When the cubic YScZnIn(110) surface (F-43m) (10.0 Å thin film) is calculated with DFT-LDA, the work function is 4.0 eV.
We ran HISS on a C_N center in cubic RhCo3N (Pm-3m) (1 of 8 replaced) and found that its largest spin moment on one atom is 2.167 μB.
When a neutral Va_Mn center in rhombohedral Mn2Cr3FeO8 (R-3m) (28-atom cell, chemical potentials of the pure elements) is calculated with r2SCAN meta-GGA, the formation energy is 4.8 eV.
When the tetragonal V4W3Cr(110) surface (P4/mmm) (10.7 Å thin film) is calculated with SevenNet-l3i5 (machine-learned potential), the surface energy is 3.2 J/m².
We ran DFT (PBEsol) on rhombohedral HfZr2N (R-3m) and found that its lowest optical phonon at the zone centre (negative if imaginary) is 59.42 cm⁻¹.
When a P_N center in tetragonal Sc2TiSnN (P4/mmm) (1 of 6 replaced) is calculated with r2SCAN+D3(BJ), the density of states within about 0.4 eV of the Fermi level is 0.799 states/eV per atom.
When the (10-10) surface of PtCu2 (P-3m1) (4.6 Å film) is calculated with HSE12s (remark: doubtful), the work function is 5.0 eV.
We ran HISS on the orthorhombic GeSi3(100) surface (Pmmn) (5.8-Å-thick slab passivated with hydrogen) and found that its ionization potential is 5.4 eV.
When a neutral Va_Mn center (site 1 of 2) in rhombohedral Mn4GeS8 (R-3m) (supercell of 26 atoms) is calculated with DFT (PBEsol), the density of states within about 0.4 eV of the Fermi level is 0.377 states/eV per atom, the spin polarisation near the Fermi level is -42.26 %, the net spin moment of the cell is 18.61 μB and the largest spin moment on one atom is 2.949 μB.
When the monoclinic Ni7In3(100) surface (C2/m) (13.0 Å thin film) is calculated with r2SCAN+rVV10, the density of states within about 0.2 eV of the Fermi level is 1.032 states/eV per atom.
We ran r2SCAN meta-GGA on a neutral Bi interstitial in Sc6PtBi2 (P31m) (27-atom cell, from the pure elements) and found that its formation energy is 1.2 eV.
We ran r2SCAN meta-GGA on trigonal TaTi2O6 (P-31m) and found that its density of states within about 0.2 eV of the Fermi level is 0.471 states/eV per atom, its spin polarisation near the Fermi level is 89.98 % and its largest spin moment on one atom is 0.351 μB.
When the hexagonal Nb4InB2P(11-20) surface (P-6m2) (8.2 Å thin film) is calculated with DFT (PBEsol), the surface energy is 2.9 J/m².
When Ti2Ni (Fd-3m) is calculated with r2SCAN meta-GGA, the density of states within about 0.4 eV of the Fermi level is 1.231 states/eV per atom.
When a Ni_Al center in γ-TiAl (P4/mmm) (1 of 16 replaced) is calculated with r2SCAN meta-GGA, the density of states within about 0.4 eV of the Fermi level is 0.846 states/eV per atom.
We ran r2SCAN+D3(BJ) on a Ge_O center (4-fold site) in perovskite YTiO3 (Pnma) (1 of 24 replaced) and found that its calculated widest gap near the Fermi level is 0.934 eV and its calculated gap between filled and empty levels is 0.000 eV. When undoped YTiO3 (Pnma) is measured, the band gap is 0.6 eV (single crystal, 4 K, absorption onset).